According to the learned potential PET-MAD, at its own relaxed structure and not DFT's, Cu7Cs2Te2Se4 (space group Cmm2, no. 35) has a MLIP-relaxed volume of 23.29 A^3/atom, a formation energy E_f from a purely MLIP-based relaxation of -0.449 eV per atom and a distance to the convex hull for the structure optimised solely with a machine-learnt potential of 19 meV atom⁻¹. At the HSE06 level, magnesite (magnesium carbonate) (space group R-3c, no. 167) shows a calculated E_g (direct) of 7.69 eV. At the r2SCAN level, Rh3CuTe6 (space group R-3, no. 148) shows a calculated density of 8.17 g/cm3, an energy relative to competing phases of 41 meV atom⁻¹, a cohesive energy E_c of 3.77 eV per atom and a density of states at the Fermi level of 0.44 per eV per atom. At the r2SCAN level, the (0001) surface of LaCuZnAs2 (space group P3m1) (remark: may be polar) shows a γ_surf of 0.6 J/m^2. According to HSE06, TiCu4S4 (space group P-43m, no. 215) has a calculated VBM–CBM gap of 2.5 eV. According to r2SCAN, RuAcSi (space group P4/nmm, no. 129) has a cell volume per atom of 24 A^3/atom. At the r2SCAN level, Ca2YPd (space group Pnma) shows a maximum local magnetic moment of 0.08 Bohr magnetons, a magnetization of 0.05 T and a Fermi-level spin polarization magnitude of 8 %. In the lab, CaGaGeH (P3m1) shows a volume of 17.90 Å³/atom (diffraction). According to r2SCAN+rVV10, CaGaGeH (space group P3m1) has a cell volume per atom of 17 A^3/atom. At the VASP (PBEsol) level, a solid solution of 8% ZnTe in MgTe, doped to 10^16.12 cm⁻³ with Li and to 10^16 cm⁻³ with Cl (growth at 720 °C, anion share 1) shows a log10 concentration at the solubility limit (at./cm³) of 20.80 and a supersaturation in energy terms of -0.242 eV. At the HSE06, with the vacuum from r2SCAN+rVV10 level, Hg2SeS3O14(010) surface (space group Pc, no. 7) shows an IP (HSE06) of 9.67 eV and a HSE06 electron affinity of 5.65 eV. At the r2SCAN level, OsPrGe (space group P4/nmm, no. 129) (remark: 4f moments left out) shows a net spin moment of 0.0 μB per atom. According to VASP (HSE06 on PBE+U geometries), the 10 nm Ga17In19N36 film with Li–O defect complexes has a defect level (VBM = 0) of 0.7274 eV, a log10 of the Shockley–Read–Hall lifetime of -9.42 s and a log10 of the internal quantum efficiency (IQE) at 10 A/cm² of -2.43 %. According to r2SCAN, Sc2Sr3O6 (space group R-3c, no. 167) has a net spin moment of 0.0 μB per atom. At the VASP (PBEsol) level, a crystal of GaAs with beryllium doping of 10^18.2 per cm³, thermally annealed at 400 °C following 550 °C growth at anion share 0.7 under hydrogen at 10^−1 bar shows a log₁₀(p/cm⁻³) of 18.20, an acceptor ionisation energy of 0.0202 eV, a log10 of the compensating charge density in cm⁻³ of 12.56 and a supersaturation in energy terms of -0.843 eV. According to r2SCAN, NaSi(CN2)N (space group Pca21) has a calculated density of 2.28 g/cm3, an energy relative to competing phases of 18 meV atom⁻¹ and a cohesive energy E_c of 5.34 eV per atom. At the r2SCAN level, AgBa(101) surface (space group Pnma, no. 62) shows a DFT-r2SCAN reaction barrier for NH3 dissociation starting from the free molecule and clean surface of 0.20 eV, a DFT-r2SCAN reaction barrier for NH3 dissociation from the adsorbed molecular precursor of 0.84 eV, a r2SCAN saddle-point energy for NH3 dissociation of 0.20 eV, a r²SCAN adsorption energy E_ads of molecularly adsorbed NH3 of -0.64 eV and a r²SCAN co-adsorption energy of adjacent NH3 fragments of -1.37 eV. According to PBE bands matched to HSE06, with golden-rule ionisation and PBE phonon scattering in an energy-diffusion equation, a 0.65 µm layer of doped (1 × 10¹⁵/cm³) Ga4As3P has an electric field for a hole ionisation coefficient of 10⁴ cm⁻¹ of 0.363 MV/cm. According to r2SCAN, the (100) surface of hafnium disilicide (HfSi2) (space group Cmmm, no. 65) has a γ_surf of 1.5 J/m^2. According to our DFT code (PBEsol), Si: silicon with 1 N and 2 Si added, structure 9c8300 has an E_rel (start = 0) of -0.34 eV. At the DFT code (PBEsol) level, HfO2: monoclinic HfO2 with 1 Ti and 2 H added, and 1 Hf removed, structure a64f3f shows an E_rel (start = 0) of -0.50 eV. According to HSE (32% exact exchange), S incorporated into Al44Ga4N48 has a formation energy ΔE_f from strain-free parent binaries of 3 meV per cation. According to r2SCAN+rVV10, half-Heusler AlLiSi(331) surface (remark: may be polar) has a γ_surf of 1.1 J/m^2. At the r2SCAN level, Ca3Si2P2N8 (space group P-4, no. 81) shows a net spin moment of 0.0 μB per atom. According to HSE06 with charge correction, Ba–O in 10 nm of Ga17In19N36 has a defect level (VBM = 0) of 0.6772 eV.